Simulation summary

| Compound | Symmetry | Case | measured | Theory | Remark | Result |
|---|---|---|---|---|---|---|
| NbVN2 | P-6 | -1.5% biaxial strain parallel to (0001) | - | PBEsol | - | cell length a 4.834 Å; lattice parameter c 5.523 Å; density 7.659 g/cm3; average distance from each atom to its closest neighbor 2.094 Å; shortest center-to-vertex distance in the Nb coordination polyhedron 2.138 Å; distance from niobium to the furthest atom in its first coordination sphere 2.179 Å |
| HfNb3Ge4 | Pmmn | - | - | MACE-MPA-0 (machine-learned potential) | - | bulk elastic modulus 159 GPa |
| Nb2Mo4IrPt | Pm | -0.8% uniaxial strain along [010] | - | LDA | - | cell volume per atom 15.4 Å^3/atom |
| Sr2PdO3 | Immm | +1.5% biaxial strain parallel to (100) | - | GW (G₀W₀@PBEsol) | doubtful: the step to a band edge, which was taken from another method's bands, may not hold here | theoretical energy band gap 1.49 eV |
| hafnium diselenide | - | 2D form | - | LDA | - | electron affinity χ 5.24 eV |
| Cu3Au-type PaIr3 | - | +1.2% biaxial strain parallel to (001) | - | PBEsol | - | lowest zone-centre optic mode frequency (negative when imaginary) 124.2 1/cm |
| Hf2ZrTiO8 | Pmm2 | - | - | r2SCAN | doubtful: it includes the strain energy of another functional's geometry | enthalpy of formation -3.66 eV per atom |
| VWC2 | Pmm2 | -4.5% biaxial strain in the (001) plane | - | r2SCAN | - | cell length a 2.641 Å; b-axis lattice constant 2.745 Å; lattice parameter c 5.125 Å; density 11.57 g/cm3; average distance from each atom to its closest neighbor 2.097 Å; shortest center-to-vertex distance in the W coordination polyhedron 2.130 Å |
| aluminum nitride | Fm-3m | - | AlN (P63mc): shear modulus = 130 GPa; AlN (hexagonal, P63mc): Young's modulus = 308 GPa (ceramic) | PBEsol | - | G_Hill 233.2 GPa; Hill Young's modulus EH 540.5 GPa; c11 464.3 GPa; c12 164.2 GPa; c44 313.3 GPa |
| B3NP2 | P3m1 | -0.75% uniaxial strain along [11-20] | - | GFN1-xTB (tight binding) | - | hole eff. mass (directional harmonic avg.) 0.370 m0; strain energy 0.600 meV per atom; uniaxial tensile stress (negative in compression) -2.579 GPa |
| CdZn3S2Te2 | P-4m2 | +0.8% biaxial strain parallel to (001) | - | HSE06@PBE | - | theoretical minimum direct band gap 1.603 eV |
| In2AlNSb2 | P3m1 | - | - | MACE-MPA-0 (machine-learned potential) | - | bulk elastic modulus 51 GPa |
| SiGe | P3m1 | - | - | r2SCAN | - | theoretical minimum direct band gap 0.997 eV |
| MgCo6Si6 | P6/mmm | at the lattice parameters of MgCo6Ge6 | - | PBEsol | - | density of states within about 0.4 eV of the Fermi energy 0.646 states/eV per atom |
| ordered Hg0.5Zn0.5O | P3m1 | - | - | HSE06 | - | theoretical minimum direct band gap 0.407 eV |
| A-type lutetium oxide | P-3m1 | +1.5% biaxial strain parallel to (0001) | unstrained Lu2O3 (Ia-3): band gap = 5.5 eV | HSE06@PBE | - | theoretical minimum direct band gap 5.757 eV |
| W2Mo2Se3Te5 | Pm | +1.5% biaxial strain in the (001) plane | - | r2SCAN+D3(BJ) | - | distance from molybdenum to the furthest atom in its first coordination sphere 2.901 Å; ε⊥ (normal to the (001) plane) -1.329 % |
| PbSi4C3Ge2 | R3m | - | - | r2SCAN+rVV10 | - | density of states within about 0.2 eV of the Fermi energy 0.141 states/eV per atom |
| yttrium fluoride | Pm-3m | R32 starting configuration | YF3 (Pnma): electronic permittivity = 2.397 (along b, 295 K, polarized infrared reflectance), refractive index = 1.46 (at 2500 nm) | PBEsol | - | lowest zone-centre optic mode frequency (negative when imaginary) 92.95 1/cm; direction-averaged optical dielectric constant 1.984; directionally averaged long-wavelength refractive index 1.409; refractive index difference ne − no 0.000 |
| NiNbMo2 | Fm-3m | on the lattice of TiNbMo2 | - | PBE | - | theoretical energy band gap 0.00 eV |
| Cs2Au2I3Cl3 | Fmm2 | - | - | PBE | - | electron effective mass m* 0.21 m0 |
| TlIn3Sb4 | P3m1 | - | - | SevenNet-0 (machine-learned potential) | without LO-TO splitting | highest Γ-point phonon frequency 160 1/cm |
| CdHg5Te6 | C2 | +1% biaxial strain parallel to (001) | - | LDA | - | hole eff. mass (directional harmonic avg.) 0.646 m0; strain energy 1.346 meV per atom; mean in-plane normal stress in the tension-positive convention 0.728 GPa |
| tungsten triselenide | Pm-3m | - | - | r2SCAN | - | density of states within about 0.2 eV of the Fermi energy 0.700 states/eV per atom |
| Ba2TiRuO6 | Fm-3m | - | - | MACE-MPA-0 (machine-learned potential) | without LO-TO splitting | highest Γ-point phonon frequency 691 1/cm |
| α-titanium | - | - | volume = 17.66 Å³/atom (diffraction) | PBE | - | cell volume per atom 17.3 Å^3/atom |
| manganese dioxide | P42nm | +2% biaxial strain parallel to (001) | - | PBE | doubtful | electron effective mass m* 1.45 m0 |
| ordered Ge2.5Si0.5N4 | F-43m | +1.5% [001] uniaxial strain, lateral dimensions fixed | - | PBE | - | electron effective mass m* 0.40 m0 |
| Al3P2As | P3m1 | -1.5% [0001] uniaxial strain | - | SevenNet-0 (machine-learned potential) | - | strain energy 1.800 meV per atom; uniaxial tensile stress (negative in compression) -1.750 GPa |
| La2ScAlO6 | P4/mmm | under 3 GPa pressure | - | MACE-MPA-0 (machine-learned potential) | - | cell volume per atom 12.1 Å^3/atom |
| La3Ir2 | R-3 | - | - | r2SCAN | - | cell length a 8.908 Å; lattice parameter c 17.53 Å; density 9.937 g/cm3; average distance from each atom to its closest neighbor 2.938 Å |
| W2SSe3 | - | sheet | - | PBEsol | - | theoretical minimum direct band gap 1.689 eV |